DFT results

In the lab, In2Ge2O7 (C2/m) shows a volume of 12.73 Å³/atom (300 K, diffraction). thortveitite-type In2Ge2O7 (space group C2/m) was studied in r2SCAN+D3(BJ), where its volume equals 12.9 Å³/atom.
Ba3O2S (space group P-3m1, #164) was studied in DFT-HSE06, where its heat of formation equals -2.43 eV/atom.
Within MS1, MgLaYAl (space group F-43m) is found to have a density of states within about 0.2 eV of the Fermi energy of 0.568 states/eV per atom and a mean carrier speed at the Fermi energy of 3.274 10⁵ m/s.
Within DFT-PBEsol, TiTa2W3N6 (space group P3m1) is found to have a heat of formation of -0.90 eV/atom.
Within DFT-r2SCAN, CsO3Cl (space group R3m, #160) is found to have a lowest zone-centre optic mode frequency (negative when imaginary) of 82.72 cm-1.
Within PET-OMAD-S (machine-learned potential), Sr4SbPBr2 (space group I-4m2, #119) is found to have a volume of 32.7 Å³/atom.
ordered Sr0.8Ba0.2Te (space group I4/mmm, #139) was studied in DFT-PBEsol, where its conduction-band effective mass equals 0.35 m0.
MoInO4 (space group Cmmm, #65) was studied in DFT-HSE06, where its K0 equals 213 GPa.